Calculated properties

C2FeN2S2 in C2/m, no. 12, -1.5% [100] uniaxial strain by r²SCAN+rVV10 (remark: not the ground state) -> maximum spin magnetic moment on a single atom 3.384 μB, strain energy 1.483 meV/atom, uniaxial normal stress (compression negative) -1.873 GPa [expt.: unstrained C2FeN2S2 (C2/m): ordered moment = 4.95 μB (for Fe, 10 K, neutron powder diffraction)]
AlB2N2P in I-4m2 by PET-OMAD-S+D3(BJ) (machine-learned potential) (remark: without LO-TO splitting) -> ω_max(Γ) 904 1/cm
Ga2Ge3La4Si3 in C2, no. 5 by DFT (r2SCAN) -> mean density of states in a window of roughly ±0.4 eV centred on EF 0.390 states/eV per atom
Cd3STe3Zn in Pmm2, no. 25, +2% [001] uniaxial strain by DFT (r2SCAN) -> V/N 30.8 Å³/atom
BaFeLaO4 in I4mm, no. 107 by optB88-vdW (remark: doubtful: the result may owe much to the strain of another method's geometry) -> mean density of states in a window of roughly ±0.2 eV centred on EF 0.469 states/eV per atom, spin polarization P close to the Fermi level -64.86 %, maximum spin magnetic moment on a single atom 3.070 μB
CdZnSi2SbP3 in P1, at 6 GPa by DFT (r2SCAN) (remark: without LO-TO splitting) -> ω_max(Γ) 515 1/cm
AlLa3S6 in P3m1, no. 156 by DFT (r2SCAN) -> CBM effective mass 1.68 m_e
AgCu2Pt in I-4m2, no. 119 by r²SCAN+SOC (remark: doubtful) -> average Fermi velocity 7.527 10⁵ m/s
Nb2Ta in C2/m, no. 12, +1.5% [100] uniaxial strain by hybrid DFT (HSE06) -> V/N 18.0 Å³/atom
Cd2GeS4 in I-4, no. 82 by PET-MAD-S 1.6 (machine-learned potential) -> bulk modulus 37 GPa
Mo3V5 in Pmm2, no. 25 by hybrid DFT (HSE06) -> V/N 13.8 Å³/atom
MgCd3S4 in P-43m by r²SCAN+D3(BJ)-ATM -> calculated band gap Eg 2.15 eV
ScZn5 in F-43m, no. 216 by DFT-PBEsol -> V/N 15.4 Å³/atom
BeCdSSe in P3m1, no. 156 by PET-MAD-S 1.6 (machine-learned potential) -> elastic stiffness constant C44 19.87 GPa, Poisson's ratio (Voigt–Reuss–Hill average) 0.321, aggregate compressional wave velocity VP 4.639 km s⁻¹, S-wave velocity of the polycrystalline material 2.380 km s⁻¹, θD from elastic constants 287.1 K
Ni6TaZn in P-6m2, no. 187 by SCAN+rVV10 -> mean density of states in a window of roughly ±0.2 eV centred on EF 0.667 states/eV per atom
Ag2Cs2Te4Ti in C222, no. 21 by DFT (LDA) (remark: doubtful: it includes the strain energy of another functional's geometry) -> formation enthalpy -0.70 eV atom⁻¹